DFT results

We ran DFT-HSE06 on Y2Ag3 (I4/mmm) and found that its elastic stiffness coefficient c33 is 98.40 GPa, its elastic stiffness coefficient c44 is 36.26 GPa, its isotropic Poisson ratio (VRH) is 0.323, its polycrystalline longitudinal elastic wave velocity vl is 3.852 km/s, its transverse sound velocity vt of the polycrystalline aggregate is 1.968 km/s and its ΘD (elastic) is 231.8 K.
When rutile RuO2 is calculated with SevenNet-l3i5 (machine-learned potential), the average volume per atom is 11 Å3/atom. Experiment gives RuO2 (P42/mnm) a volume of 10.45 Å³/atom (diffraction).
When Al5P2AsSb2 (R3m) is calculated with DFT (LDA), the effective mass of electrons is 0.35 m0.
When Ti5Mo3 (Im-3m) is calculated with r²SCAN+rVV10, the DOS near EF (about ±0.2 eV) is 1.530 states/eV per atom.
We ran MACE-MPA-0 (machine-learned potential) on Ta3N2 (R-3c) and found that its K0 is 304 GPa.
When InGaPAs (P3m1) is calculated with WC, the formation energy per atom is -0.3 eV atom⁻¹.
When Sc2S (P4/nmm) (-0.75% biaxial strain parallel to (100)) is calculated with DFT-r2SCAN, the frequency of the lowest Γ-point optical mode (negative values denote imaginary frequencies) is 117.8 cm^-1.
We ran DFT-PBEsol on In4AsBi3 (R3m) and found that its K0 is 39 GPa.
We ran DFT (LDA) on Zr2TiRh3 (P4/mmm) and found that its average volume per atom is 16 Å3/atom.
We ran DFT-HSE06 on monoclinic HfO2 (at p = 2 GPa) and found that its average volume per atom is 11 Å3/atom. In the lab, HfO2 (P21/c) at ambient pressure shows a volume of 11.53 Å³/atom (diffraction).
We ran DFT-r2SCAN on HfThCl8 (I-4m2) (+1.5% biaxial strain in the (110) plane) and found that its frequency of the lowest Γ-point optical mode (negative values denote imaginary frequencies) is 36.84 cm^-1, its mean high-frequency relative permittivity is 3.777 and its long-wavelength index of refraction (isotropic average) is 1.943.
We ran BEEF-vdW on VMn2 (I4/mmm) and found that its average volume per atom is 12 Å3/atom.
We ran SCAN+rVV10 on LiRuBr4 (I-4) (remark: doubtful: a missing or small moment may come from starting with too little spin, or none) and found that its magnetic moment per atom is 0.2 μ_B/atom.
We ran DFT-PBEsol on AgP2 (P21/c) (-1% biaxial strain parallel to (100)) and found that its calculated Eg^dir is 0.582 eV.
When Ba2ZrPbO6 (Fm-3m) (+1% uniaxial strain along [111]) is calculated with DFT-PBEsol (remark: without LO-TO splitting), the highest-frequency Γ mode without LO–TO splitting is 741 cm^-1.
We ran MACE-MPA-0 (machine-learned potential) on LaTaN2O (Ima2) (remark: doubtful: the cell is unstable against strain in DFT) and found that its K0 is 190 GPa.
We ran DFT-HSE06 on Cd3HgZn2Te6 (P3m1) and found that its unit-cell edge length a is 4.539 Å, its lattice constant c is 22.33 Å, its ρ_calc is 5.977 g/cc, its avg. NN distance rNN is 2.751 Å, its minimum distance from Zn to its nearest neighbors is 2.663 Å and its distance from zinc to the furthest atom in its first coordination sphere is 2.738 Å.
We ran DFT-r2SCAN on WIr3 (Pm-3m) and found that its DOS near EF (about ±0.2 eV) is 0.663 states/eV per atom, its average Fermi velocity is 4.715 10⁵ m/s, its G_VRH is 224.1 GPa, its VRH Young's modulus is 561.1 GPa, its elastic stiffness coefficient c11 is 617.4 GPa and its elastic stiffness coefficient c12 is 256.9 GPa.
When Cs2SeI4 (I4/mmm) ((001) in-plane biaxial strain of +3%, no out-of-plane cell relaxation) is calculated with DFT-r2SCAN, the low-frequency dielectric constant is 7.
When CaMgGe (P4/nmm) is calculated with DFT-HSE06, the average volume per atom is 24 Å3/atom.
When GaAlBSb3 (Imm2) is calculated with MACE-MPA-0 (machine-learned potential), the average volume per atom is 26 Å3/atom.
When CdHgMn2Te4 (P3m1) is calculated with DFT-PBEsol (remark: not the ground state), the formation energy per atom is -0.1 eV atom⁻¹.
We ran SOGGA on SrAgI3Br3 (P1) and found that its calculated electronic band gap is 0.0 eV.
We ran GW (G₀W₀@HSE06) on Sc2AlN3 (Immm) (at p = 2.5 GPa) and found that its calculated Eg^dir is 3.150 eV.
When TiCu2Al (Fm-3m) (ε_[110] = -3%, uniaxial) is calculated with AM05, the calculated electronic band gap is 0.0 eV.
We ran DFT-r2SCAN on BaSr3Zn2 (P4mm) (+2% uniaxial strain along [001]) and found that its unit-cell edge length a is 3.984 Å, its lattice constant c is 14.89 Å, its ρ_calc is 3.730 g/cc, its avg. NN distance rNN is 3.390 Å, its minimum distance from Sr to its nearest neighbors is 3.356 Å and its distance from strontium to the furthest atom in its first coordination sphere is 4.500 Å.
When zinc blende SiGe (F-43m) (ε_[110] = +2.25%, uniaxial) is calculated with DFT-r2SCAN, the average volume per atom is 22 Å3/atom.
When AuIn2 (Fm-3m) (ε_[111] = +1.6%, uniaxial) is calculated with HISS (remark: without LO-TO splitting), the highest-frequency Γ mode without LO–TO splitting is 122 cm^-1.
We ran LDA (VWN) on CaTlSeI (R3m) and found that its effective mass of electrons is 1.32 m0.
When YAlV2O8 (I-4) is calculated with DFT-HSE06, the calculated electronic band gap is 3.6 eV.
When Cd3SnSe4 (Pm-3m) is calculated with LAK, the formation energy per atom is -0.6 eV atom⁻¹.
When CuMgZnAlS4 (I-4) is calculated with DFT-r2SCAN, the calculated electronic band gap is 2.5 eV.